First-principles data

DFT (PBEsol) predicts that LaAuZn2Ga (Imm2) has a DOS within ~0.2 eV of EF of 0.600 states/eV per atom, an isotropic shear modulus μ (Hill approximation) of 24.67 GPa, a Young's modulus (Voigt–Reuss–Hill average) of 67.87 GPa, a polarization-averaged intraband plasma energy of 4.966 eV, a ρ0λ averaged over transport directions of 12.39 10⁻¹⁶ Ω m² and a ν (Hill average) of 0.376.

HSE06 hybrid DFT gives In2Ga4AsP3Sb2 (C2) a calculated E_gap of 0.71 eV.

CAM-B3LYP predicts that ScTlGeF6 (P312) has a calculated E_gap of 8.49 eV.

PBEsol+DMFT gives molybdenum aluminum silicide (MoAlSi) (Fdd2) (on the lattice of TaAlSi) a maximum dynamically screened moment of a d shell in the paramagnetic state of 0.181 μB, a largest instantaneous d-shell magnetic moment of 1.760 μB and a mass enhancement m*/m of 1.142.

r2SCAN meta-GGA gives In3N2As (P3m1) (remark: without LO-TO splitting) a top zone-centre optical mode of 537 1/cm.

HISS gives MgScPdNi (F-43m) a bulk modulus K of 106 GPa.

DFT-LDA predicts that barium titanium tin selenide (Ba2TiSnSe6) (Fm-3m) has a wavenumber of the lowest-lying optical phonon at the Brillouin zone centre (negative if imaginary) of -90.89 1/cm.

HSEsol predicts that barium zirconium sulfide (C2/m) has a calculated min. direct gap of 0.963 eV. Experimentally, BaZrS3 (Pnma) has a band gap of 1.78 eV (powder, diffuse reflectance).

HISS predicts that ordered Zn0.25Mg0.75 (P-6m2) has a mean atomic volume of 20.8 Å³/atom.

r2SCAN+rVV10+SOC gives FrCsAgGaCl6 (F-43m) an electron effective mass m* of 0.29 m₀.

DFT-LDA gives I (P2/c) (-1% biaxial strain in the (001) plane) an energy relative to the unstrained structure of 0.327 meV/atom and an average in-plane stress (σxx + σyy)/2 (tensile > 0) of -0.130 GPa.

rev-vdW-DF2 gives RhNi2AgAl4 (P4/mmm) a DOS within ~0.2 eV of EF of 0.444 states/eV per atom.